Task: estimate the MACE-MPA-0 (machine-learned potential) result for pyrite-type SnO2 (Pa-3) (at 2 GPa).
Answer: atomic volume 11 Å3/atom
In the lab, SnO2 (P42/mnm) at ambient pressure shows a volume of 11.92 Å³/atom (diffraction).

Task: estimate the TPSS result for monoclinic W5Mo3N8 (C2/m) (uniaxial strain ∥ [001]: +1.2%).
Answer: atomic volume 10 Å3/atom

Q: What does SevenNet-l3i5 (machine-learned potential) give for CuCoP (P-62m) (remark: doubtful: it relaxed to a cell whose proportions differ from the given one's by over 8%)?
A: The atomic volume is 12 Å3/atom.

Q: What does Stillinger-Weber (force field) give for monoclinic Zn6STe5 (Cm) (+2% isotropic strain within the (010) plane)?
A: The atomic volume is 27 Å3/atom.

Q: What does Tersoff (force field) give for trigonal CSi3 (P3m1) (uniaxial strain ∥ [0001]: -2.4%)?
A: The atomic volume is 14 Å3/atom.

Q: What does SevenNet-0+D3(BJ) (machine-learned potential) give for orthorhombic SnZnO2 (Imma)?
A: The atomic volume is 16 Å3/atom.

Q: What does DFT-LDA give for orthorhombic SnGeO2 (Cmc21) (1 GPa)?
A: The atomic volume is 15 Å3/atom.

Q: What does r2SCAN meta-GGA give for Cd2PCl (P3m1)?
A: The atomic volume is 28 Å3/atom.

Q: What does PET-OMat-S (machine-learned potential) give for orthorhombic Al4TeSeP2 (Fmm2) (1.5 GPa)?
A: The atomic volume is 21 Å3/atom.

Task: estimate the r2SCAN meta-GGA result for monoclinic Pd7Se2 (P21/c).
Answer: atomic volume 16 Å3/atom
Measurements on it find a volume of 15.46 Å³/atom (diffraction).

Task: estimate the DFT (PBEsol) result for orthorhombic CoFeB (Fmmm) (+1.6% isotropic strain within the (100) plane).
Answer: atomic volume 9 Å3/atom

Q: What does DFT (PBEsol) give for monoclinic Ni3Co3MoTa (Pm) (-0.75% isotropic strain within the (001) plane)?
A: The atomic volume is 11 Å3/atom.

Q: What does DFT (PBE) give for orthorhombic K5PS4Cl2 (Amm2)?
A: The atomic volume is 32 Å3/atom.

Task: estimate the PBE+D4 result for trigonal Ag3ClBr2 (P-3m1).
Answer: atomic volume 23 Å3/atom

Task: estimate the WC result for RuNiAl2 (P4/mmm) (-1.5% uniaxial strain along [100]).
Answer: atomic volume 13 Å3/atom

Q: What does rev-vdW-DF2 give for SbBN2 (P-6m2)?
A: The atomic volume is 15 Å3/atom.

Task: estimate the Tersoff (force field) result for SiGe (P-6m2) (-1% biaxial strain in the (10-10) plane).
Answer: atomic volume 21 Å3/atom

Task: estimate the PET-OMat-S (machine-learned potential) result for CsCl-type MoTa.
Answer: atomic volume 17 Å3/atom

Q: What does DFT (PBE) give for Ti4AlN3 (P63/mmc)?
A: The atomic volume is 11 Å3/atom.
Experiment gives it a volume of 11.33 Å³/atom (diffraction).

Q: What does SevenNet-0 (machine-learned potential) give for trigonal PtRhRu2 (P3m1) (uniaxial strain ∥ [1-100]: -2.4%)?
A: The atomic volume is 14 Å3/atom.

Task: estimate the GFN1-xTB (tight binding) result for monoclinic VNbTi2N4 (C2/m).
Answer: atomic volume 8 Å3/atom

Task: estimate the optB88-vdW result for trigonal TiSnS2Se2 (P3m1).
Answer: atomic volume 23 Å3/atom

Task: estimate the DFT (PBE) result for TlAlSb2 (P-4m2).
Answer: atomic volume 35 Å3/atom

Q: What does DFT (PBEsol) give for hexagonal Sc5GaN6 (P-6m2)?
A: The atomic volume is 13 Å3/atom.